First-principles data

r²SCAN+SOC predicts that Ti3Te (Pm-3n) (-1% uniaxial strain along [001]) has a calculated band gap of 0.00 eV. r²SCANh gives Mg1 O6 Si2 Sn1 (No. 148) a calculated band gap of 3.50 eV. DFT-LDA gives C3 Nb1 Ta3 W2 (No. 156) (P3m1 order with 0% unlike pairs) a calculated band gap of 0.00 eV. r²SCANh predicts that Al2 In2 S1 Te3 (No. 156) has a calculated band gap of 1.35 eV. rev-vdW-DF2 predicts that Br2 Cl4 Hf3 (No. 156) (-1.5% biaxial strain in the (0001) plane) has a calculated band gap of 0.38 eV. HISS+SOC predicts that Sn3Ti3CoSeS (P-6) has a calculated band gap of 0.00 eV. GGA-PBEsol gives Fe4Pt6CoNi (P4/mmm) (at 4 GPa) a calculated band gap of 0.00 eV. optB88-vdW predicts that Sn3Ge7Si2 (Cm) has a calculated band gap of 0.00 eV. HSE06 hybrid DFT predicts that C1 Ge3 Si2 Sn2 (No. 35) (+4.5% shear strain between [001] and [010]) has a calculated band gap of 0.00 eV. HSE06 hybrid DFT predicts that Cu1 La3 S7 Zr1 (No. 173) (-2.4% biaxial strain in the (10-10) plane) has a calculated band gap of 2.77 eV. rev-vdW-DF2 predicts that S1 Se1 W1 (No. 156) (-0.75% biaxial strain in the (0001) plane) has a calculated band gap of 0.83 eV. In the lab, S1 Se1 W1 (R3m) shows an optical gap of 1.77 eV (film, 1 layer, 295 K, micro-photoluminescence peak). HSE06 hybrid DFT gives C1 Si4 (No. 44) a calculated band gap of 0.00 eV. As measured, Si0.8C0.2 (alloy, amorphous) has a band gap of 2.0 eV (film, plasma-deposited from SiH4 and C2H4).